Computed values

monoclinic BST50 (BaSrTi₂O₆) in Cm, -0.5% uniaxial strain along [010] by rigid-ion Morse (force field) (remark: doubtful) -> E_strain 0.135 meV per atom, uniaxial stress σ (positive in tension) -0.720 GPa
TaNb3S4Se4 in P3m1 by DFT-PBE (remark: doubtful: it includes the strain energy of another functional's geometry) -> enthalpy of formation -0.93 eV/atom
monoclinic Nb₄TiCN₄ in C2/m, +1% uniaxial strain along [100] by DFT-r2SCAN -> mean atomic volume 10.7 Å^3/atom
monoclinic Ga₃PAs₂ in Cm by DFT-PBE (remark: doubtful: it includes the strain energy of another functional's geometry) -> energy relative to the Cm ordering with 44% unlike pairs 0.488 meV per atom
hexagonal TiNbSi₂ in P6̄m2 by SCAN -> mean atomic volume 15.4 Å^3/atom
orthorhombic TaBiSr₂O₆ in Amm2, -1% biaxial strain in the (010) plane by DFT-PBEsol -> lattice parameter a 8.092 angstrom, b-axis lattice constant 6.226 angstrom, unit-cell edge length c 6.457 angstrom, D_calc 6.750 g cm⁻³, average nearest-neighbor distance 2.087 angstrom, minimum distance from Bi to its nearest neighbors 2.219 angstrom
monoclinic V₂NbHfS₈ in P2/m by DFT (LDA) (remark: doubtful: the cells may be in different spin or electronic states, so their differences needn't come from the stated change) -> density of states within about 0.4 eV of the Fermi energy 0.620 states/eV per atom
Nb3WO8 in P2/m, -2% uniaxial strain along [010] by DFT-PBE -> density of states within about 0.4 eV of the Fermi energy 0.430 states/eV per atom, uniaxial stress σ (positive in tension) -6.086 GPa
tetragonal InSc₂YN₄ in I4/mmm by DFT (LDA) -> isotropic shear modulus μ (Hill approximation) 128.6 GPa, Hill-averaged Young's modulus 318.6 GPa, elastic stiffness coefficient c11 368.6 GPa, elastic stiffness coefficient c12 108.0 GPa, elastic stiffness coefficient c13 127.8 GPa
trigonal Sn₂W₂S₆TeSe in P3m1 by TPSS -> density of states within about 0.4 eV of the Fermi energy 0.312 states/eV per atom
Ca2H3PO6 in P-62m by PBE0@PBE -> calculated electronic band gap 4.19 eV
tetragonal HfAl₂BaO₆ in P4/mmm, at 10 GPa by DFT-PBEsol -> mean atomic volume 9.9 Å^3/atom
orthorhombic SnCSi₂O₈ in Imm2 by MACE-MPA-0+D3(BJ) (machine-learned potential) -> incompressibility 127 GPa
W4Se7S, sheet by DFT-PBEsol (remark: doubtful) -> E_vac − E_VBM 5.12 eV
orthorhombic Tl₂Sc₃Mg₃ in Amm2 by DFT-PBE (remark: doubtful: it includes the strain energy of another functional's geometry) -> enthalpy of formation -0.09 eV/atom
tetragonal ZnSnS₂ in P4/mmm by PET-OMAD-S (machine-learned potential) -> mean atomic volume 19.7 Å^3/atom
orthorhombic WTi in Cmmm, +3.6% uniaxial strain along [001] by DFT-PBE -> frequency of the lowest Γ-point optical mode (negative values denote imaginary frequencies) 137.5 cm⁻¹
HfSnS2Se2 in P3m1, -2.25% uniaxial strain along [11-20] by DFT-HSE06 -> calculated smallest valence-to-conduction band gap at the same k-point 2.046 eV
monoclinic TiCu₂MgO₄ in C2/m, +1% biaxial strain in the (100) plane by DFT-PBE -> longest O–X distance (X = first-shell neighbor) 2.145 angstrom, strain perpendicular to the (100) plane -0.428 %
monoclinic barium disulfide (BaS₂) in C2/c, +2.25% shear strain between [100] and [010] by DFT-PBE (remark: without LO-TO splitting) -> ω_max(Γ) 452 cm⁻¹ [experimental value: BaS2 (C2/c): highest zone-centre phonon 474 cm⁻¹ (nanostructure, Raman)]
RuPdPt2Ge4 in Pm by SevenNet-0 (machine-learned potential) -> mean atomic volume 16.5 Å^3/atom
3C-silicon carbide, -1% uniaxial strain along [001] by DFT-PBEsol -> E_strain 1.014 meV per atom, uniaxial stress σ (positive in tension) -3.060 GPa
rhombohedral AlCu₆Pt in R3̄m by EAM (force field) -> elastic stiffness coefficient c11 181.8 GPa, elastic stiffness coefficient c12 77.40 GPa, elastic stiffness coefficient c13 47.73 GPa, elastic stiffness coefficient c33 196.2 GPa, elastic stiffness coefficient c44 26.24 GPa
monoclinic MnCdTe₂ in Cm, +1.5% uniaxial strain along [100] by DFT-HSE06 -> net magnetization 0.00 μB/atom
monoclinic SnSi₂C₃ in Cm, +1.5% biaxial strain in the (001) plane by DFT-PBE -> lattice parameter a 17.24 angstrom, b-axis lattice constant 3.309 angstrom, unit-cell edge length c 5.664 angstrom, D_calc 4.609 g cm⁻³, average nearest-neighbor distance 1.945 angstrom, minimum distance from Sn to its nearest neighbors 2.109 angstrom
orthorhombic AlSc₆YN₈ in Pmm2, +1.5% shear strain between [001] and [100] by DFT-PBE (remark: doubtful: the gap is so narrow that the bands may be crossed or inverted) -> calculated smallest valence-to-conduction band gap at the same k-point 0.148 eV
cubic Pt₂CoFe in Fm3̄m by MACE-MPA-0 (machine-learned potential) (remark: not the ground state) -> frequency of the lowest Γ-point optical mode (negative values denote imaginary frequencies) 81.94 cm⁻¹
orthorhombic Ir₃RhO₈ in Cmmm, +2% biaxial strain in the (001) plane by MACE-MPA-0 (machine-learned potential) -> mean atomic volume 11.3 Å^3/atom
hexagonal Ga₂CuAuO₄ in P6̄m2, at 6 GPa by DFT-PBEsol -> mean atomic volume 11.1 Å^3/atom
fluorite-type scandium dihydride, +1% biaxial strain in the (001) plane by DFT-r2SCAN (remark: without LO-TO splitting) -> ω_max(Γ) 1220 cm⁻¹
rhombohedral Zn₂HgCdTe₄ in R3m, +1.5% biaxial strain in the (0001) plane by DFT-PBEsol -> lattice parameter a 4.509 angstrom, unit-cell edge length c 43.24 angstrom, D_calc 6.244 g cm⁻³, average nearest-neighbor distance 2.702 angstrom, minimum distance from Cd to its nearest neighbors 2.791 angstrom, longest Cd–X distance (X = first-shell neighbor) 2.810 angstrom
rock-salt strontium sulfide in Fm3̄m, +3% uniaxial strain along [001] by DFT-r2SCAN (remark: without LO-TO splitting) -> ω_max(Γ) 192 cm⁻¹ [experimental value: unstrained SrS (Fm-3m): zone-centre TO phonon 185 cm⁻¹]